First-principles data

At the PBE level, CdSbS2Cl in Pnma shows a lattice parameter a of 9.654 Å, a lattice parameter b of 3.955 Å, a c-axis lattice parameter of 12.80 Å, a ρ of 4.535 g/cc, a mean distance to the closest neighbouring atom of 2.571 Å and a smallest interatomic separation of 2.491 Å. Experimentally, it has a = 9.585, b = 3.991, c = 12.443 Å (293 K, diffraction, on the paper's own axes).
According to PBE, tin incorporated on the gallium sublattice in GaP (gallium(III) phosphide) (1 out of 16) has a lattice parameter a of 5.547 Å, an avg. dopant–NN distance (4 neighbors) of 2.557 Å and a change in average atomic volume of 2.386 %.
According to r²SCAN, Ge5C in P3m1 has a lattice parameter a of 3.780 Å and a c-axis lattice parameter of 9.322 Å.
At the PBEsol level, ordered LiGa0.5Al0.5O2 in C2/m shows a lattice parameter a of 9.686 Å, a lattice parameter b of 2.856 Å and a c-axis lattice parameter of 4.960 Å.
At the PBEsol level, titanium incorporated on the scandium sublattice (site 3 of 3) in ordered Sc3In0.5Al0.5C in P4/mmm (1 out of 18) shows a lattice parameter a of 4.480 Å, a c-axis lattice parameter of 8.891 Å, an avg. dopant–NN distance (2 neighbors) of 2.123 Å and a change in average atomic volume of -1.317 %.
At the PBEsol level, Al2CS in R3m shows a lattice parameter a of 3.437 Å, a c-axis lattice parameter of 18.04 Å, a ρ of 2.646 g/cc, a mean distance to the closest neighbouring atom of 2.036 Å and a smallest interatomic separation of 1.907 Å.
According to PBE, SnCdTe2 in R-3m has a lattice parameter a of 4.438 Å, a c-axis lattice parameter of 21.42 Å, a ρ of 6.631 g/cc, a mean distance to the closest neighbouring atom of 3.099 Å and a smallest interatomic separation of 3.074 Å.
At the PBE level, bismuth incorporated on the selenium sublattice in pyrite-type palladium diselenide (1 out of 16) shows a lattice parameter a of 6.302 Å, an avg. dopant–NN distance (4 neighbors) of 2.738 Å and a change in average atomic volume of 1.627 %.